Calculated properties

Task: estimate the PBE result for rhombohedral indium gallium aluminum oxide InGaAl2O6 in R3, #146 ((0001) biaxial strain, ε = +0.5%).
Answer: volume 10.1 Å3/atom

Q: What does PBE give for Co2Pd3Ni3Ge8 in Pm?
A: The cell length a is 5.590 angstrom, the b-axis length is 3.451 angstrom, the c-axis length is 12.18 angstrom, the crystallographic density Dx is 8.442 g/cm³, the mean nearest-neighbour distance is 2.404 angstrom and the lattice parameter β (conventional cell) is 90.15 deg.

Task: estimate the PBE result for monoclinic yttrium scandium indium nitride YSc2InN4 in P2/m, #10 (uniaxial [001] strain of -1%).
Answer: maximum distance from In to its first-shell neighbors 2.399 angstrom and average Poisson strain 0.221 %

Q: What does PET-OMAD-S (machine-learned potential) give for orthorhombic CsGaSeTe in Fmmm, #69?
A: The G_Hill is 11.40 GPa, the polycrystalline Young's modulus (Hill) is 28.77 GPa, the Poisson's ratio (Hill) is 0.262, the longitudinal wave speed cL in a polycrystal is 2.608 km s⁻¹, the transverse wave speed cT in a polycrystalline solid is 1.482 km s⁻¹ and the Debye temperature derived from elastic moduli is 153.4 K.

Task: estimate the HSE06 result for a sheet of ZrSe2.
Answer: calculated smallest direct gap 1.841 eV

In the lab, Sc (Fm-3m) shows a volume of 23.41 Å³/atom (diffraction).
Task: estimate the PET-OMAD-S (machine-learned potential) result for fcc Sc.
Answer: volume 23.6 Å3/atom

Task: estimate the MS2 result for rhombohedral scandium lanthanum aluminum oxide Sc2LaAlO6 in R3, #146.
Answer: calculated smallest direct gap 4.786 eV

Task: estimate the SevenNet-0+D3(BJ) (machine-learned potential) result for tetragonal hafnium zirconium oxide HfZr3O8 in I-42m, #121 (uniaxial [001] strain of +1%).
Answer: volume 11.5 Å3/atom

Q: What does WC give for tetragonal calcium copper germanide CaCu2Ge2 in I4/mmm, #139?
A: The volume is 17.1 Å3/atom.

Task: estimate the PBEsol result for rhombohedral intermetallic Fe3In2 in R-3m, #166 ((0001) biaxial strain, ε = -0.5%).
Answer: calculated energy gap 0.00 eV

Task: estimate the SevenNet-l3i5 (machine-learned potential) result for Li2BiAsF12 in P-1.
Answer: G_Hill 12.95 GPa and polycrystalline Young's modulus (Hill) 30.66 GPa

Q: What does PBEsol give for monoclinic TiSiN2O in Cc, #9 (remark: without LO-TO splitting)?
A: The top zone-centre optical mode is 947 cm-1.